{"compound": "GeN2OSi", "space_group": "Cm", "system": "(100) biaxial strain, ε = -0.8%", "method": "PET-MAD-S 1.6+D3(BJ) (machine-learned potential)", "energy relative to the unstrained cell [meV/atom]": 1.456, "mean in-plane stress, positive in tension [GPa]": -2.285}
{"compound": "InO6Sc3", "space_group": "Cm", "method": "r2SCAN meta-GGA", "computed band gap [eV]": 4.21}
{"compound": "SnGeSi2O8", "space_group": "P2/m", "system": "+3% uniaxial strain along [010], other dimensions held", "method": "GGA-PBE", "static dielectric constant": 14.7}
{"compound": "CoRhRu2", "space_group": "P2/m", "system": "[100], [010] shear strain component = +2.25%", "method": "rVV10", "computed band gap [eV]": 0.00}
{"compound": "ordered In0.5Ga0.5P0.5As0.5", "space_group": "R3m", "system": "(0001) biaxial strain, ε = +1.5%", "method": "GGA-PBE", "remark": "doubtful: the gap is so narrow that the bands may be crossed or inverted", "computed band gap [eV]": 0.10}
{"compound": "ordered WS0.75Se1.25", "space_group": "P3m1", "system": "ordering with P3m1 symmetry, 25% of pairs unlike", "method": "PET-OMAD-S+D3(BJ) (machine-learned potential)", "formation energy [eV per atom]": -0.74}
{"compound": "SiTi", "space_group": "Cmmm", "system": "uniaxial strain ∥ [001]: -0.8%", "method": "DFT-LDA", "volume [Å³ per atom]": 13.8}
{"compound": "AgH2N", "space_group": "P42/ncm", "method": "GGA-PBE", "remark": "doubtful: it includes the strain energy of another functional's geometry", "formation energy [eV per atom]": 0.26}
{"compound": "ordered Na0.5Li0.5FeF3", "space_group": "Amm2", "system": "uniaxial strain ∥ [100]: +1%", "method": "GGA-PBEsol", "net magnetic moment [μB per atom]": 0.80}
{"compound": "La4N2Se3", "space_group": "Pnnm", "method": "r2SCAN+D3(BJ)-ATM", "remark": "without LO-TO splitting", "highest zone-center phonon frequency [cm⁻¹]": 510}
{"compound": "wurtzite AlSb", "method": "PW91", "computed smallest direct gap [eV]": 0.973, "lab value": "AlSb (zincblende, F-43m): smallest direct gap = 2.3 eV (0 K, at zone centre)"}
{"compound": "AlZn", "space_group": "Pm-3m", "system": "lattice parameters set to ZnRh values", "method": "r2SCAN meta-GGA", "density of states within about 0.2 eV of the Fermi level [states/eV per atom]": 0.298, "mean Fermi velocity [10⁵ m/s]": 16.74, "elastic constant C11 [GPa]": 105.2, "elastic constant C12 [GPa]": 163.7, "elastic constant C44 [GPa]": 60.64}
{"compound": "InN", "space_group": "P-6m2", "method": "DFT-LDA", "volume [Å³ per atom]": 12.7, "lab value": "InN (P63mc): volume = 15.39 Å³/atom (diffraction)"}
{"compound": "O6Pb2SnTi", "space_group": "P4mm", "method": "MACE-MPA-0 (machine-learned potential)", "volume [Å³ per atom]": 13.6}
{"compound": "CaHg5", "space_group": "F-43m", "method": "PBE+D3(BJ)", "remark": "doubtful: it includes the strain energy of another functional's geometry", "formation energy [eV per atom]": -0.18}
{"compound": "AgMo", "space_group": "Cmmm", "system": "uniaxial strain ∥ [100]: -1.5%", "method": "GGA-PBEsol", "lattice constant a [Å]": 3.302, "lattice constant b [Å]": 4.094, "lattice constant c [Å]": 4.666, "density [g/cm³]": 10.73, "mean distance to the nearest neighbour [Å]": 2.630, "shortest distance from Ag to its first shell of neighbours [Å]": 2.630}
{"compound": "AlCCrNb", "space_group": "P63mc", "method": "MACE-MPA-0 (machine-learned potential)", "formation energy [eV per atom]": -0.34}
{"compound": "Cl6InK3", "space_group": "Fm-3m", "method": "GGA-PBEsol", "volume [Å³ per atom]": 31.4, "lab value": "Cl6InK3 (P21/c): volume = 27.65 Å³/atom (295 K, diffraction)"}
{"compound": "Co2MnNi4Pd", "space_group": "P-4m2", "method": "PET-OMat-S (machine-learned potential)", "elastic constant C44 [GPa]": 116.8, "Poisson's ratio (Hill average)": 0.280, "longitudinal speed of sound in a polycrystal [km/s]": 5.353, "transverse speed of sound in a polycrystal [km/s]": 2.961, "elastic Debye temperature [K]": 433.8}
{"compound": "ordered Zr0.25Ti0.75O2", "space_group": "C222", "system": "(010) biaxial strain, ε = -1.5%", "method": "GGA-PBE", "lattice constant a [Å]": 5.362, "lattice constant b [Å]": 10.25, "lattice constant c [Å]": 5.370, "density [g/cm³]": 4.082, "mean distance to the nearest neighbour [Å]": 1.934, "shortest distance from Zr to its first shell of neighbours [Å]": 2.044}
{"compound": "S2Zr", "system": "2D slab, ε_biax = -2% in plane", "method": "SevenNet-0+D3(BJ) (machine-learned potential)", "lowest optical phonon at the zone centre (negative if imaginary) [cm⁻¹]": 176.2}
{"compound": "TiNiGeSi", "space_group": "Pm", "method": "DFT-LDA", "remark": "doubtful: it includes the strain energy of another functional's geometry", "formation energy [eV per atom]": -0.45}
{"compound": "AgNaTe", "space_group": "P4/nmm", "method": "r2SCAN meta-GGA", "computed smallest direct gap [eV]": 0.964}
{"compound": "AlVZn2", "space_group": "P4/mmm", "system": "(100) biaxial strain, ε = -3%", "method": "GGA-PBE", "volume [Å³ per atom]": 13.6}
{"compound": "CsCrP2Se7", "space_group": "C2", "system": "+0.5% uniaxial strain along [100]", "method": "PBE0", "largest spin moment on one atom [μB]": 3.155}
{"compound": "Pd4Se3S5", "space_group": "R3", "system": "+1.6% biaxial strain in the (0001) plane", "method": "GGA-PBE", "volume [Å³ per atom]": 19.2}
{"compound": "C5Ge3Si8", "space_group": "Pm", "system": "at 10 GPa", "method": "GFN1-xTB (tight binding)", "density of states within about 0.4 eV of the Fermi level [states/eV per atom]": 0.167}
{"compound": "ordered AlSe0.25S0.75", "space_group": "P3m1", "system": "lattice parameters set to Ga4SeS3 values", "method": "PBE+D3(BJ)", "mean distance to the nearest neighbour [Å]": 2.355, "mean distance from the Al site to its 4 nearest neighbours [Å]": 2.407}
{"compound": "FeNiPdPt", "space_group": "Pmm2", "method": "WC", "density of states within about 0.4 eV of the Fermi level [states/eV per atom]": 0.962, "spin polarisation near the Fermi level [%]": -51.17, "largest spin moment on one atom [μB]": 3.177}
{"compound": "AlHf2N3Ti2", "space_group": "P63/mmc", "method": "GGA-PBE", "density of states within about 0.4 eV of the Fermi level [states/eV per atom]": 0.292}
{"compound": "hcp Ir", "space_group": "P63/mmc", "method": "revPBE", "remark": "without LO-TO splitting", "highest zone-center phonon frequency [cm⁻¹]": 197}
{"compound": "tetragonal PbTiO3", "space_group": "P4mm", "system": "+1.5% biaxial strain in the (001) plane", "method": "SCAN", "energy relative to the unstrained cell [meV/atom]": 5.174, "mean in-plane stress, positive in tension [GPa]": 3.833}